Calculations on monoclinic ordered Ge0.25Si0.75O2 in C2, monoclinic with revPBE yield a calculated band gap of 5.02 eV. Calculations on hexagonal LaRu3Si2 in P6/mmm, hexagonal (P = 4 GPa) with GGA-PBE yield a calculated band gap of 0.00 eV. In the lab, LaRu3Si2 (phase not stated) at ambient pressure shows a band gap of 0 eV (a metal, no gap). Calculations on monoclinic YAl3N4 in Cm, monoclinic (cell parameters taken from InAl3N4) with GGA-PBE yield a calculated band gap of 2.86 eV. Calculations on monoclinic InGaO3 in Cm, monoclinic with PBE0@PBE yield a calculated band gap of 3.48 eV. In the lab, InGaO3 (β-Ga2O3 type, C2/m) shows a band gap of 3.3 eV (approximate). Calculations on cubic perovskite CaHfO3 in Pm-3m (at 8 GPa) with WC yield a calculated band gap of 3.60 eV. With GGA-PBE, we obtain for Li2CdZnP2 in R3m (-1% biaxial strain in the (0001) plane) a calculated band gap of 1.08 eV. Calculations on orthorhombic ordered Mg0.5Hg0.5F2 in Cmmm, orthorhombic (-1.6% equibiaxial strain in (100)) with GGA-PBE yield a calculated band gap of 2.18 eV. With HSE06@PBE, we obtain for AlB5N6 in P-6m2 (at 2 GPa) a calculated band gap of 5.12 eV. With HSE06+D4, we obtain for monoclinic CuGaSiO4 in Cc, monoclinic (under biaxial strain of +3% in the (001) plane, other dimensions fixed) a calculated band gap of 1.72 eV. Calculations on In3SbAs2 in P3m1 with B3PW91 (remark: doubtful: the run may have ended in a false, metastable or unconverged electronic or spin state) yield a calculated band gap of 0.00 eV. Calculations on TiO2-II (+1.6% [001] uniaxial strain) with GW (G₀W₀@PBE) yield a calculated band gap of 3.95 eV. In the lab, TiO2 (Pbcn) shows a band gap of 3.18 eV (powder, nanostructure, valence-loss EELS and UV-VIS diffuse reflectance). Calculations on orthorhombic BaSrHf2O6 in Pmm2, orthorhombic (+2.4% [001] uniaxial strain) with GGA-PBEsol yield a calculated band gap of 3.41 eV.